Calculated properties

- δ-SnAu (P6₃/mmc, hexagonal): hybrid DFT (HSE06) mean atomic volume 23.0 A^3/atom; vs expt.: volume = 22.35 Å³/atom (diffraction)
- CsRhS₂ (R3m, rhombohedral): MACE-MPA-0 (machine-learned potential) ΔHf -0.66 eV/atom
- WMo₂S₂Se₂Te₂ (P3m1, trigonal), ε_biax = -3% in the (0001) plane: r2SCAN+D3(BJ) energy relative to the unstrained structure 28.88 meV per atom, average in-plane stress (tensile positive) -7.501 GPa
- TiVCSi (P-3m1), -0.8% uniaxial strain along [0001]: DFT (r2SCAN) length of lattice vector a 3.004 Å, lattice parameter c 12.25 Å, density 4.819 g/cm3, average nearest-neighbor distance 2.188 Å, shortest center-to-vertex distance in the V coordination polyhedron 2.041 Å, longest V–neighbour distance in the first coordination sphere 2.041 Å